crystal & symmetry & system & theory & result & measured \\
\hline
CsAlSe3 & Cc & - & PBEsol & theoretical smallest direct gap 1.838 eV & - \\
1T-PtS2 & - & +1.5% biaxial strain parallel to (10-10) & rVV10 & theoretical smallest direct gap 0.649 eV & - \\
cubic Li3Sb & Pm-3n & - & PBEsol+SOC & theoretical smallest direct gap 0.230 eV & Li3Sb (Fm-3m): smallest direct gap 3.1 eV (film, optical) \\
GeS2 & P3121 & +0.75% biaxial strain in the (0001) plane & optB88-vdW & theoretical smallest direct gap 1.713 eV & - \\
In4AlAs5 & R3m & - & HSE06 & theoretical smallest direct gap 0.713 eV & - \\
Ruddlesden-Popper Ba2SnO4 & I4/mmm & +3% shear strain between [001] and [100] & MS1 & theoretical smallest direct gap 3.531 eV & - \\
CaSe & P63/mmc & - & DD-r2SCANH & theoretical smallest direct gap 4.222 eV & CaSe (Fm-3m): smallest direct gap 4.9 eV (at an unstated temperature) \\
fluorite-type SrCl2 & - & (111)-plane biaxial strain: +2.4%, cell clamped out of plane & evGW0@r2SCAN & theoretical smallest direct gap 8.246 eV & unstrained SrCl2 (Fm-3m): band gap 7.5 eV \\
monoclinic Mg2C3 & C2/m & - & CAM-B3LYP & theoretical smallest direct gap 5.827 eV & - \\
tetragonal MgCu2SiS4 & I-42m & - & WC & theoretical smallest direct gap 1.489 eV & MgCu2SiS4 (Pmn21): optical gap 3.2 eV (at an unstated temperature, by diffuse reflectance) \\
CsPbCO3F & P-6m2 & +1.5% biaxial strain in the (0001) plane, other dimensions held & PBEsol & theoretical smallest direct gap 3.670 eV & - \\
LaOBr & P4/nmm & - & HSE06 & theoretical smallest direct gap 5.337 eV & optical gap 5.35 eV (powder, diffuse reflectance edge) \\
tetragonal BaLuF5 & P4/mmm & - & LDA & theoretical smallest direct gap 6.494 eV & - \\
half-Heusler TiFeTe & - & - & GW (G₀W₀@r2SCAN) & theoretical smallest direct gap 1.394 eV & - \\
tetragonal Sc2AlN3 & I4/mmm & +2% biaxial strain parallel to (001) & PBEsol & theoretical smallest direct gap 0.348 eV & - \\
CdHg2S3 & Cc & - & HSE06 & theoretical smallest direct gap 0.924 eV; hole conductivity effective mass (directional harmonic mean) 0.217 m0 & - \\
rhombohedral HfSe2 & R-3m & +1.5% biaxial strain parallel to (0001) & SCAN+rVV10 & theoretical smallest direct gap 1.748 eV & unstrained HfSe2 (1T, P-3m1): smallest direct gap 2.02 eV (reflectivity) \\
tetragonal BaMg2P2 & I4/mmm & - & HSE06 & theoretical smallest direct gap 1.975 eV & - \\
tetragonal Li2PbGeS4 & I-42m & - & PBEsol & theoretical smallest direct gap 2.239 eV & - \\
rhombohedral MgZn3S2Se2 & R3m & - & HSE06 & theoretical smallest direct gap 2.643 eV & - \\
triclinic AuGaTe2 & P1 & (001)-plane biaxial strain: +1%, cell clamped out of plane & HSE06+D3(BJ) & theoretical smallest direct gap 1.326 eV & - \\
orthorhombic Ga3Al2AsSb4 & Imm2 & - & HSE06 & theoretical smallest direct gap 0.974 eV & - \\
hexagonal SrSiTeO6 & P-6c2 & at the lattice parameters of BaSiTeO6 & LDA & theoretical smallest direct gap 3.148 eV & - \\
orthorhombic CsRbLi4BiSb & Pmm2 & P = 8 GPa & MN15 & theoretical smallest direct gap 2.480 eV & - \\